First-principles data

crystal & symmetry & system & method & calculated smallest direct gap [eV] & experimental value \\
\hline
HfSnS$_4$ & - & two-dimensional structure & RPBE & 1.072 & - \\
GaBP$_2$ & R3m, #160 & - & HSE06@PBE & 2.086 & - \\
BN & - & two-dimensional structure & WC & 4.671 & - \\
SnGeSi$_2$O$_8$ & Pmmm, #47 & - & revPBE+D3(BJ) & 2.056 & - \\
AlBP$_2$ & R3m, #160 & - & HSE06@PBE & 2.355 & - \\
HgBe$_3$S$_4$ & Pm, #6 & pressure: 4.5 GPa & GLLB-SC & 3.071 & - \\
3R-WSe$_2$ & - & pressure: 2 GPa & GGA-PBEsol & 1.767 & WSe2 (2H, P63/mmc) at ambient pressure: smallest direct gap = 1.78 eV (single crystal, 117 K, A exciton series limit, n = 2 to 5, thickness above 200 nm, exciton absorption series) \\
CsFeS$_2$ & Immm, #71 & uniaxial ε_[010] = +1.5%, ε$_⊥$ = 0 & GGA-PBEsol & 1.067 & - \\
SnSSe & - & two-dimensional structure & r2SCAN+rVV10 & 1.170 & - \\
RbLiTa$_2$O$_6$ & Cmmm, #65 & with the lattice vectors of KLiTa$_2$O$_6$ & DFT-LDA & 2.161 & - \\
GaS & R$\bar{3}$m, #166 & uniaxial ε_[1$\bar{1}$00] = -3%, ε$_⊥$ = 0 & DFT-LDA & 1.935 & GaS (3-layer polytype, R-3m): band gap = 2.55 eV (film, room-temperature photoluminescence) \\
Ge$_8$SSe$_7$ & Pm, #6 & biaxially strained by +1.5% in the (001) plane & HSE06@PBE & 1.489 & - \\
Hf2ZrSiO8 & Pmm2 & - & HSEsol & 3.225 & - \\
NaLiSbNbS6 & R3 & - & HSE06@PBE & 1.384 & - \\
Ruddlesden–Popper Li$_2$SrTa$_2$O$_7$ & I4/mmm, #139 & biaxially strained by +2.4% in the (001) plane & AM05 & 2.449 & Li2SrTa2O7 (Cmcm): optical gap = 3.9 eV (roughly, at an unstated temperature, by diffuse reflectance, on a powder) \\
Na$_7$LiB$_4$O$_{10}$ & P1, #1 & biaxially strained by -2% in the (001) plane & GGA-PBEsol & 3.735 & - \\